Formula & Symmetry & Case & Functional & Remark & Result & observed \\
\hline
monoclinic K2CaMn2Te4 & Cm & - & PET-OMat-S (machine-learned potential) & - & incompressibility 19 GPa & - \\
V2WO8 & P1 & P1 order with 75% unlike pairs & PET-OMat-S (machine-learned potential) & - & mean atomic volume 13.3 Å³ per atom & - \\
orthorhombic RbNaAuBr4 & Pmmm & - & DFT-r2SCAN & - & mean atomic volume 33.2 Å³ per atom & - \\
valentinite (Sb2O3) & - & uniaxially strained by -2.25% along [001] & DFT-PBEsol & - & mean lateral strain ε_lat 0.440 % & - \\
tetragonal SrLa2Se2F4 & I4/mmm & same cell size and shape as SrLa2S2F4 & SevenNet-0+D3(BJ) (machine-learned potential) & - & elastic modulus C44 43.48 GPa; ν_VRH 0.314; longitudinal sound speed in the polycrystalline material 4.926 km s⁻¹; aggregate shear-wave velocity V_S 2.566 km s⁻¹; θ_D^el 326.9 K & - \\
monoclinic PbTiAs2O8 & C2/m & +3% (010) biaxial strain & MGGAC & - & theoretical lowest direct bandgap 3.278 eV & - \\
trigonal Hf3CrSe8 & P-3m1 & - & r2SCAN+rVV10 & - & net magnetic moment μ 0.22 μ_B/atom & - \\
tetragonal ScTiAg4 & P4/mmm & - & DFT-PBEsol & - & mean atomic volume 17.2 Å³ per atom & - \\
rhombohedral Cs3In3As2 & R-3m & - & MACE-MPA-0 (machine-learned potential) & - & incompressibility 14 GPa & - \\
Nb3Ag & P4/nmm & - & DFT-HSE06 & - & mean atomic volume 17.8 Å³ per atom & - \\
tetragonal CaPt2Au4 & I4/mmm & uniaxial [110] strain of +2.4%, laterally clamped & HISS & - & density of states N(E) averaged over approximately E_F ± 0.2 eV 0.296 states/eV per atom & - \\
B11 TiAg & P4/nmm & - & RPA@r2SCAN & doubtful: it includes the strain energy of another functional's geometry & heat of formation -0.05 eV/atom & formation enthalpy -3.199 kJ/mol (powder, direct synthesis calorimetry) \\
monoclinic La2Hf2SiO9 & C2/m & - & DFT-PBEsol & - & theoretical bandgap 4.09 eV & - \\
double perovskite Sr2AlTaO6 & - & - & DFT-r2SCAN & - & E_onset (α = 10 μm⁻¹) 4.863 eV; reflectivity at 589 nm 12.64 %; n(589 nm) 2.103; extinction coefficient k at 589 nm 0.000; n(193 nm) 1.638 & - \\
tetragonal MoNi5Al4 & P4/mmm & - & DFT-PBEsol & - & density of states N(E) averaged over approximately E_F ± 0.2 eV 0.598 states/eV per atom & - \\
orthorhombic Sc4GeTe3 & Cmmm & Cmmm site ordering & r2SCAN-L & - & theoretical bandgap 0.00 eV & - \\
Cs2MnF6 & P-3m1 & -1% biaxial strain in the (0001) plane & DFT (LDA) & doubtful & hole conductivity effective mass (directional harmonic mean) 9.178 m_0 & - \\
trigonal Mg2ScAs2 & P-3m1 & -2% (10-10) biaxial strain & r2SCAN+D3(BJ) & - & mean atomic volume 19.9 Å³ per atom & - \\
tetragonal ordered Al0.8Ga0.2Sb & I-4 & - & DFT-PBEsol & - & incompressibility 53 GPa & - \\
monoclinic SnS & P21/m & - & r2SCAN+rVV10 & - & mean atomic volume 24.2 Å³ per atom & SnS (Pnma): volume 24.54 Å³/atom (diffraction) \\
cubic Sn3P4 & P-43m & under an applied pressure of 2 GPa & MACE-MPA-0 (machine-learned potential) & - & mean atomic volume 24.6 Å³ per atom & - \\
hexagonal Hf4Si2GeZn & P-6m2 & - & DFT-PBEsol & - & heat of formation -0.37 eV/atom & - \\
rhombohedral Ta2VFe3 & R-3m & - & SevenNet-0 (machine-learned potential) & - & Hill-averaged shear modulus G_H 51.10 GPa; isotropic Young's modulus in the Voigt–Reuss–Hill (VRH) scheme 139.4 GPa; elastic modulus C11 238.3 GPa; elastic modulus C12 130.8 GPa; elastic modulus C13 129.8 GPa; elastic modulus C33 291.5 GPa & - \\
orthorhombic NiCo2Si2 & Pmma & - & PET-OMat-S (machine-learned potential) & - & Hill-averaged shear modulus G_H 102.2 GPa; isotropic Young's modulus in the Voigt–Reuss–Hill (VRH) scheme 262.0 GPa; ν_VRH 0.282; longitudinal sound speed in the polycrystalline material 7.111 km s⁻¹; aggregate shear-wave velocity V_S 3.916 km s⁻¹; θ_D^el 573.9 K & - \\